Simulation summary

CaFeOSe in P2_1, No. 4
functional: WC
theoretical band gap: 0.40 eV
experimental value: CaFeOSe (Pnma): optical gap = 1.83 eV (taking the gap as indirect, at room temperature, by optical absorption, on a single crystal)

NbO4Tl in P2/c, No. 13, with the lattice vectors of InNbO4
functional: revTPSS
theoretical band gap: 2.51 eV

HfSe in P6_3/mmc, No. 194, with the lattice vectors of TiSe
functional: LDA
theoretical band gap: 0.00 eV

Mo2Ru in P-3m1, No. 164
functional: rVV10
theoretical band gap: 0.00 eV

Pd2Sn3 in P6_3/mmc, No. 194, -3% (10-10) biaxial strain
functional: r²SCAN+D3(BJ)
theoretical band gap: 0.00 eV

VPt3S8 in C2/m
functional: HSE06
theoretical band gap: 0.00 eV

MoO6TiV in P-31c, No. 163, with the lattice vectors of TiMoTaO6
functional: HSE06
theoretical band gap: 0.00 eV

AgPd4 in R-3m, No. 166, uniaxial strain ∥ [11-20]: +2%
functional: LAK
theoretical band gap: 0.00 eV

Sn6GeSi3 in R3m
functional: HSE06
theoretical band gap: 0.00 eV

CaN2Zr in R-3m, No. 166
functional: r²SCAN
theoretical band gap: 0.83 eV

MgPb5Se3Te3 in P3m1, No. 156, (11-20) in-plane biaxial strain of -4.5%, no out-of-plane cell relaxation
functional: HSE06
theoretical band gap: 0.43 eV

Ru4O5 in Cmcm
functional: r²SCAN
theoretical band gap: 0.00 eV

Ag2CaS2 in I4_1/amd, No. 141
functional: r²SCAN
theoretical band gap: 2.22 eV

Au8Cu2Mn in C2/m, No. 12, (100) in-plane biaxial strain of +1.5%, no out-of-plane cell relaxation
functional: PBEsol
theoretical band gap: 0.00 eV

Co7Fe2Pt3 in Cm, No. 8, (001) in-plane biaxial strain of -3%, no out-of-plane cell relaxation
functional: HSE12s
theoretical band gap: 0.00 eV

Mo2TaVSe8 in Pmm2
functional: HSE12s
theoretical band gap: 0.00 eV

TiC in P63/mmc, at 8 GPa
functional: PBEsol
theoretical band gap: 0.00 eV

CoGeHfLi in F-43m, No. 216
functional: HSE06
theoretical band gap: 1.82 eV

Cl2CrO2Tl in Pmm2, No. 25, antiferromagnetic order between adjacent (010) planes
functional: PBE0
theoretical band gap: 3.62 eV

AsGa6P4Sb in C222, No. 21, with the lattice vectors of In6P4SbAs
functional: B3LYP
theoretical band gap: 0.42 eV

CaCdO2 in P4/nmm
functional: PBE0-1/3
theoretical band gap: 3.89 eV
experimental value: Cd0.5Ca0.5O (alloy, Fm-3m): optical gap = 2.83 eV

Pt2Se10Sn2Ta in P-3m1, No. 164, uniaxial strain ∥ [1-100]: +0.8%
functional: LDA
theoretical band gap: 0.00 eV

ordered Zn0.875Hg0.125Se0.875Te0.125 in P3m1, No. 156, uniaxial strain ∥ [0001]: -1%
functional: AM05
theoretical band gap: 0.39 eV

CoRuV6 in Pm-3, No. 200, uniaxial strain ∥ [001]: +1%
functional: PBEsol
theoretical band gap: 0.00 eV